| crystal | symmetry | system | method | remark | result | experimental value |
|---|---|---|---|---|---|---|
| Ti4CN3 | #221 | - | DFT (r2SCAN) | - | ΔHf -1.73 eV atom⁻¹ | - |
| Co2Ni6Cu2H5 | #164 | - | DFT (r2SCAN) | the magnetic order is undecided | largest local moment 2.03 μ_B; μ_0M_s 0.00 T; unsigned degree of spin polarisation at EF 0.00 %; E(lowest non-FM order) − E(FM) -2.6 meV per magnetic atom | - |
| Sr5C2Te | Cm | - | a learned potential, harmonic, on a structure that the potential relaxed and DFT didn't | - | MLIP-predicted lowest ω_opt(Γ) (< 0 if imaginary) 7 cm^-1; highest Γ-point phonon frequency without LO-TO splitting (machine-learning potential) 1677 cm^-1; minimum phonon frequency over cell-doubling q-points with a machine-learned interatomic potential (negative values denote imaginary frequencies) -13 cm^-1; most negative phonon frequency (MLIP, 0 if no imaginary modes) -13 cm^-1; upper limit of the phonon spectrum predicted by an ML potential 1677 cm^-1 | - |
| Pd6CuCd5 | Immm | - | DFT (r2SCAN) | - | bulk modulus 133 GPa | - |
| LiZr2S3 | #194 | - | DFT (r2SCAN) | - | V/N 17.7 Å³ per atom | - |
| Au2RuO3 | #12 | - | DFT (r2SCAN) | - | largest local moment 0.69 μ_B; μ_0M_s 0.00 T; unsigned degree of spin polarisation at EF 0.00 %; E(lowest non-FM order) − E(FM) -11 meV per magnetic atom | - |
| GeSi2Se6 | #64 | - | r²SCAN+rVV10 | - | V/N 26.6 Å³ per atom | - |
| Ca2ScAsS2 | #139 | - | DFT (r2SCAN) | - | net spin moment 0.00 Bohr magnetons per atom | - |
| Sr3Mo2Al3 | Pmm2 | - | DFT (r2SCAN) | - | calculated bandgap energy 0.00 eV | - |
| IrSF | #31 | - | r²SCAN+rVV10 | - | V/N 14.6 Å³ per atom | - |
| Ni2In2O5 | #2 | - | r²SCAN+U | the magnetic order is undecided | net spin moment 0.11 Bohr magnetons per atom | - |
| Cu3Co4O7 | #160 | - | r²SCAN+U | - | net spin moment 0.00 Bohr magnetons per atom | - |
| YGe3N5 | #33 | - | DFT (r2SCAN) | - | V/N 12.8 Å³ per atom | - |
| Ge2SeS | P3m1 | - | rev-vdW-DF2 | - | calculated direct band gap 1.16 eV | Ge2SeS (alloy, Pnma): smallest direct gap 1.38 eV (polarised absorption and photoreflectance) |
| ZrTaCo2 | Cmcm | (010) surface | DFT (PBEsol) | - | surface energy σ 1.77 J/m^2 | - |
| Au2SnMoS6 | #1 | - | r²SCAN+rVV10 | - | calculated bandgap energy 0.41 eV | - |
| K7Ti7SbTe13 | #1 | - | DFT (r2SCAN) | - | elastic shear modulus 19 GPa; Young's modulus E 49 GPa | - |
| SnSiF | #12 | - | r²SCAN+rVV10 | - | density 4.35 g/cm3; energy above the convex hull of competing phases 100 meV atom⁻¹; cohesive energy Ec 4.37 eV atom⁻¹; Fermi-level density of states 0.17 per eV per atom | - |
| InRuO4 | Pnc2 | - | DFT (r2SCAN) | - | density 6.68 g/cm3; energy above the convex hull of competing phases 19 meV atom⁻¹; cohesive energy Ec 4.70 eV atom⁻¹ | - |
| CrTiF8 | #14 | - | r²SCAN+U+rVV10 | the magnetic order is undecided | net spin moment 0.20 Bohr magnetons per atom | - |
| BeGe2P2 | #16 | - | r²SCAN+rVV10 | - | net spin moment 0.00 Bohr magnetons per atom | - |
| tetragonal spinel Mn3O4 | - | - | r²SCAN+U | - | net spin moment 0.00 Bohr magnetons per atom | saturation moment per atom 0.2643 μB (spinel, single crystal, magnetometry) |
| La4As3 | #220 | (332) slab | DFT (r2SCAN) | - | surface energy σ 0.95 J/m^2 | - |
| LaYIrO5 | C2/m | - | hybrid DFT (HSE06) | - | V/N 14.1 Å³ per atom | - |
| CrTi2O6 | #136 | bands: r2scan, kelvin: 600 | r²SCAN+DMFT on the frontier bands at 600 K, paramagnetic | - | persistent local magnetic moment (frontier-band DMFT) 2 μ_B | - |
| Cu6SnO8 | #225 | - | r²SCAN+DMFT at 600 K | - | magnetic-ion contribution to the states at the poorer edge of the DMFT gap (0 if there is no gap or a wide band sets it) 53 % | - |
| PmP2O6Br | #4 | - | r²SCAN+rVV10 | - | V/N 15.4 Å³ per atom | - |
| Co2Zn3 | P4132 | double counting: fixed, bands: pbesol, kelvin: 600 | PBEsol+DMFT at 600 K with a fixed double counting, paramagnetic | - | paramagnetic DMFT band gap 0.0 eV; DFT+DMFT mass enhancement factor 1.82; γ_DMFT per f.u. 30.9 mJ/(mol K²); largest PM-state long-lived site magnetic moment along one axis calculated with DMFT 0.50 μ_B; largest DMFT instantaneous local moment m_inst along the spin quantisation axis 1.43 μ_B | - |
| Li3PO4 | #62 | - | hybrid DFT (HSE06) | - | calculated bandgap energy 7.87 eV | optical gap 8.16 eV (single crystal, 293 K, optical absorption edge at K = 100 cm-1) |
| HfMo2Mn | #5 | - | DFT (r2SCAN) | - | largest local moment 3.54 μ_B; μ_0M_s 0.00 T; unsigned degree of spin polarisation at EF 0.00 %; E(lowest non-FM order) − E(FM) -208 meV per magnetic atom | - |
| Sc4AsTe3 | Cmmm | - | DFT (r2SCAN) | - | elastic shear modulus 41 GPa; Young's modulus E 104 GPa | - |
| NbCuAu3As3 | P-6m2 | - | r²SCAN+rVV10 | - | ΔHf -0.01 eV atom⁻¹ | - |